DFT results

rev-vdW-DF2 run on tetragonal Mg2 O3 Zn1 [P4/mmm] finished: formation energy per atom = -2.05 eV per atom
DFT-LDA run on monoclinic Ge1 Sb4 Sn1 Te8 [C2/m], +2% biaxial strain in the (100) plane, other dimensions held finished: theoretical smallest direct gap = 0.163 eV
GGA-PBEsol run on monoclinic Ba1 Cu3 H2 O10 V2 [C2/m], +1% biaxial strain in the (010) plane finished: maximum distance from Cu to its first-shell neighbors = 1.990 Å, (010) out-of-plane strain = -1.264 %
PET-OMat-S (machine-learned potential) run on fluorite-type nickel disilicide finished: bulk elastic modulus = 141 GPa
GGA-PBEsol run on tetragonal Cd1 Se1 Sn1 Te1 [P4/mmm], on the lattice of SnGeSeTe finished: mean distance to the closest neighbouring atom = 2.949 Å, ⟨d⟩ from the Cd site to its 6 NNs = 2.980 Å
GGA-PBE run on Li2LaCd [Fm-3m], on the lattice of Li2LaIn finished: C44 = 9.44 GPa, Poisson's ratio (Hill) = 0.376, vL (polycrystal) = 3.190 km s⁻¹, polycrystalline transverse sound velocity = 1.424 km s⁻¹, Debye temperature from elastic constants = 169.1 K
MACE-MPA-0 (machine-learned potential) run on rhombohedral Al1 Ga1 P1 Sb1 [R3m], -2.25% biaxial strain in the (0001) plane finished: volume per atom = 24.4 Å^3/atom
GGA-PBE run on monoclinic Fe1 Ni1 [C2/m], +1.5% uniaxial strain along [010] finished: volume per atom = 11.4 Å^3/atom; vs lab value: unstrained Fe1 Ni1 (P4/mmm): volume 11.49 Å³/atom (diffraction)
vdW-DF-C09 run on alpha-magnesium hydride [P42/mnm] finished: conduction-band effective mass = 0.47 m0
GGA-PBE run on TaW2N3 [P-3m1] (remark: doubtful: it includes the strain energy of another functional's geometry) finished: formation energy per atom = -0.14 eV per atom
GGA-PBEsol run on trigonal Ge7 Si1 [P3m1] finished: length of lattice vector a = 3.991 Å, cell parameter along the c axis = 13.07 Å, density = 4.941 g/cm³, mean distance to the closest neighbouring atom = 2.435 Å, shortest Si–neighbor distance in the first coordination shell = 2.399 Å, maximum distance from Si to its first-shell neighbors = 2.430 Å
PET-OMat-S (machine-learned potential) run on tetragonal Gd1 Ge2 Hf2 [I4/mmm] finished: GH = 35.40 GPa, Young's modulus E in the Hill approximation = 93.75 GPa, C11 = 104.2 GPa, C12 = 73.42 GPa, C13 = 71.16 GPa, C33 = 181.7 GPa